Simulation summary

Experimentally, CrGe (P213) has a = 4.78 Å (FeSi type).
Q: What does DFT-PBEsol give for B20 chromium monogermanide?
A: The lattice constant a is 4.700 Å, the density is 7.971 g/cm³ and the mean distance to the nearest neighbour is 2.379 Å.

Q: What does DFT (r2SCAN) give for tetragonal In₆TiHfSc₄ (space group I4/mmm, tetragonal) (biaxial ε_∥ = +0.75%, (001) plane)?
A: The lattice constant a is 4.464 Å, the lattice constant c is 26.18 Å, the density is 6.972 g/cm³, the mean distance to the nearest neighbour is 3.107 Å, the shortest distance from Hf to its first shell of neighbours is 3.075 Å and the longest distance from Hf to its first shell of neighbours is 3.157 Å.

Task: estimate the DFT (r2SCAN) result for Ga2AlP3 (space group I-4m2) (+3% biaxial strain in the (001) plane).
Answer: lattice constant a 3.977 Å, lattice constant c 15.90 Å, density 3.425 g/cm³, mean distance to the nearest neighbour 2.388 Å, shortest distance from Al to its first shell of neighbours 2.386 Å and longest distance from Al to its first shell of neighbours 2.386 Å

Q: What does DFT (r2SCAN) give for trirutile zinc tantalate (uniaxially strained by +1.5% along [001])?
A: The lattice constant a is 4.714 Å, the lattice constant c is 9.327 Å, the density is 8.384 g/cm³, the mean distance to the nearest neighbour is 1.994 Å, the shortest distance from O to its first shell of neighbours is 1.978 Å and the longest distance from O to its first shell of neighbours is 2.145 Å.

Task: estimate the DFT (r2SCAN) result for Al5P2As3 (space group I-4m2) (at 3 GPa).
Answer: lattice constant a 3.915 Å, lattice constant c 27.63 Å, density 3.306 g/cm³, mean distance to the nearest neighbour 2.391 Å, shortest distance from As to its first shell of neighbours 2.418 Å and longest distance from As to its first shell of neighbours 2.419 Å

Q: What does DFT (r2SCAN) give for CaRhNiSi2 (space group I-4m2) (-1.2% uniaxial strain along [110])?
A: The lattice constant a is 3.967 Å, the lattice constant c is 10.02 Å, the density is 5.433 g/cm³, the mean distance to the nearest neighbour is 2.487 Å, the shortest distance from Ni to its first shell of neighbours is 2.345 Å and the longest distance from Ni to its first shell of neighbours is 2.345 Å.

Q: What does DFT (r2SCAN) give for monoclinic Cd₂Pt₄Y₃Ca (space group C2, monoclinic)?
A: The lattice constant a is 7.417 Å, the lattice constant b is 8.227 Å, the lattice constant c is 7.414 Å, the density is 9.976 g/cm³, the mean distance to the nearest neighbour is 2.792 Å and the β of the conventional cell is 105.1 °.

Task: estimate the DFT (r2SCAN) result for tetragonal GaPt₂Ti₃ (space group P4/mmm, tetragonal).
Answer: lattice constant a 2.808 Å, lattice constant c 11.66 Å, density 10.89 g/cm³ and mean distance to the nearest neighbour 2.774 Å

Q: What does DFT (r2SCAN) give for tetragonal Sc₂Y₂Ge₂N (space group I4/mmm, tetragonal)?
A: The lattice constant a is 4.298 Å, the lattice constant c is 15.13 Å, the density is 5.073 g/cm³ and the mean distance to the nearest neighbour is 2.488 Å.

Task: estimate the DFT (r2SCAN) result for tetragonal Ru₂TiGe (space group P4/mmm, tetragonal).
Answer: lattice constant a 4.232 Å, lattice constant c 3.094 Å, density 9.672 g/cm³ and mean distance to the nearest neighbour 2.621 Å

When unstrained AgF2 (Pbca) is measured, the density is 5.942 g/cm³ (293 K).
Q: What does DFT-PBEsol give for monoclinic argentic fluoride (space group P2₁/c, monoclinic) (biaxial ε_∥ = +1%, (001) plane)?
A: The lattice constant a is 3.660 Å, the lattice constant b is 5.158 Å, the lattice constant c is 5.807 Å, the density is 5.394 g/cm³, the mean distance to the nearest neighbour is 2.074 Å and the shortest distance from Ag to its first shell of neighbours is 2.074 Å.

Q: What does DFT (r2SCAN) give for tetragonal InSc₂N₃ (space group I4/mmm, tetragonal) (at p = 20 GPa)?
A: The lattice constant a is 3.136 Å, the lattice constant c is 13.36 Å, the density is 6.234 g/cm³, the mean distance to the nearest neighbour is 2.181 Å, the shortest distance from N to its first shell of neighbours is 2.163 Å and the longest distance from N to its first shell of neighbours is 2.282 Å.

Q: What does DFT (r2SCAN) give for CsRbSbF5 (space group Amm2) (-0.8% biaxial strain in the (100) plane)?
A: The lattice constant a is 7.015 Å, the lattice constant b is 6.504 Å, the lattice constant c is 14.04 Å, the density is 4.510 g/cm³, the mean distance to the nearest neighbour is 2.271 Å and the shortest distance from Rb to its first shell of neighbours is 2.810 Å.

Experiment gives unstrained TaS2 (3R, R3m) a = 3.32, c = 17.9 Å. Experiment gives unstrained TaS2 (hexagonal, P63/mmc) a density of 6.86 g/cm³.
Q: What does r2SCAN+D3(BJ) give for 3R-tantalum disulphide (uniaxially strained by -2% along [0001])?
A: The lattice constant a is 3.321 Å, the lattice constant c is 17.95 Å, the density is 7.121 g/cm³, the mean distance to the nearest neighbour is 2.464 Å, the shortest distance from Ta to its first shell of neighbours is 2.463 Å and the longest distance from Ta to its first shell of neighbours is 2.466 Å.

As measured, NbTlOBr4 (C2) has a = 13.049, b = 4.027, c = 7.706 Å (crystal structure determination, on the paper's own axes).
Task: estimate the r2SCAN+rVV10 result for monoclinic NbTlOBr₄ (space group C2, monoclinic).
Answer: lattice constant a 13.06 Å, lattice constant b 3.970 Å, lattice constant c 7.655 Å, density 5.556 g/cm³, mean distance to the nearest neighbour 2.439 Å and β of the conventional cell 107.6 °

Q: What does r2SCAN+rVV10 give for monoclinic SnSTe (space group C2/m, monoclinic) (biaxial ε_∥ = +0.8%, (100) plane)?
A: The lattice constant a is 13.24 Å, the lattice constant b is 3.899 Å, the lattice constant c is 6.770 Å, the density is 5.317 g/cm³, the mean distance to the nearest neighbour is 2.717 Å and the shortest distance from Sn to its first shell of neighbours is 2.624 Å.

Task: estimate the DFT (r2SCAN) result for trigonal Sc₆O (space group P-31m, trigonal) (uniaxially strained by -3% along [0001]).
Answer: lattice constant a 5.740 Å, lattice constant c 5.061 Å, density 3.286 g/cm³, mean distance to the nearest neighbour 2.232 Å, shortest distance from O to its first shell of neighbours 2.232 Å and longest distance from O to its first shell of neighbours 2.232 Å

Experiment gives MoIr3 (P63/mmc) a = 5.487, c = 4.385 Å (MgCd3 type).
Task: estimate the DFT (r2SCAN) result for MoIr3 (space group P63/mmc).
Answer: lattice constant a 5.503 Å, lattice constant c 4.387 Å, density 19.42 g/cm³, mean distance to the nearest neighbour 2.707 Å and mean distance from Ir to its 12 nearest neighbours 2.729 Å

Task: estimate the DFT-PBEsol result for tetragonal Al₃Mn₄Si (space group P4/mmm, tetragonal) (biaxial ε_∥ = +2.25%, (001) plane).
Answer: lattice constant a 2.902 Å, lattice constant c 11.47 Å, density 5.651 g/cm³, mean distance to the nearest neighbour 2.486 Å, shortest distance from Si to its first shell of neighbours 2.402 Å and longest distance from Si to its first shell of neighbours 2.402 Å

Q: What does DFT (r2SCAN) give for orthorhombic iron monostannide (space group Cmmm, orthorhombic)?
A: The lattice constant a is 5.314 Å, the lattice constant b is 9.187 Å, the lattice constant c is 4.512 Å, the density is 7.897 g/cm³, the mean distance to the nearest neighbour is 2.678 Å and the mean distance from Sn to its 6 nearest neighbours is 2.703 Å.

Q: What does hybrid DFT (HSE06) give for trigonal SiGe (space group P3m1, trigonal) (at p = 1.5 GPa)?
A: The lattice constant a is 3.897 Å, the lattice constant c is 15.98 Å, the density is 3.980 g/cm³, the mean distance to the nearest neighbour is 2.388 Å, the shortest distance from Ge to its first shell of neighbours is 2.387 Å and the longest distance from Ge to its first shell of neighbours is 2.404 Å.

Q: What does DFT (r2SCAN) give for Ti2W2C3 (space group I4/mmm)?
A: The lattice constant a is 4.300 Å, the lattice constant c is 8.702 Å, the density is 10.31 g/cm³ and the mean distance to the nearest neighbour is 2.091 Å.

Q: What does hybrid DFT (HSE06) give for hexagonal SrLiP (space group P-6m2, hexagonal) (biaxial ε_∥ = -2.4%, (11-20) plane)?
A: The lattice constant a is 4.205 Å, the lattice constant c is 4.138 Å, the density is 3.237 g/cm³, the mean distance to the nearest neighbour is 2.664 Å, the shortest distance from Sr to its first shell of neighbours is 3.162 Å and the longest distance from Sr to its first shell of neighbours is 3.227 Å.

Q: What does DFT (r2SCAN) give for hexagonal CrMoWC₃ (space group P-6, hexagonal)?
A: The lattice constant a is 4.930 Å, the lattice constant c is 2.767 Å, the density is 10.49 g/cm³ and the mean distance to the nearest neighbour is 2.126 Å.